1. B2 TiAu (Pm-3m): r2SCAN volume 17.3 Å³ per atom; vs measured: volume 17.23 Å³/atom (diffraction)
2. SnSTe (R3m), cell parameters taken from WSTe: PBE+D3(BJ) mean distance to the nearest neighbour 2.693 Å, mean distance from the Sn site to its 6 nearest neighbours 2.836 Å
3. YSc4N5 (Immm): PBE lattice constant a 3.243 Å, lattice constant b 4.612 Å, lattice constant c 16.26 Å, density 4.626 g/cm³, mean distance to the nearest neighbour 2.257 Å
4. Sr2HfPbO6 (Fm-3m): PBE formation energy -2.44 eV per atom
5. Fe2Co3PtNi6 (Pm), biaxial ε∥ = -1%, (010) plane: EAM (force field) energy relative to the unstrained cell 1.176 meV/atom, mean in-plane stress, positive in tension -1.752 GPa
6. SiGe (Pmma), biaxial ε∥ = +1%, (010) plane: GFN1-xTB (tight binding) lowest optical phonon at the zone centre (negative if imaginary) 86.66 cm⁻¹
7. ZrSnS2Se2, two-dimensional crystal: LDA formation energy -0.83 eV per atom
8. In5P2As3 (R3m): HSE03 calculated smallest direct gap 0.600 eV; vs measured: In5P2As3 (alloy, F-43m): band gap 0.79 eV (film, 77 K, photoluminescence)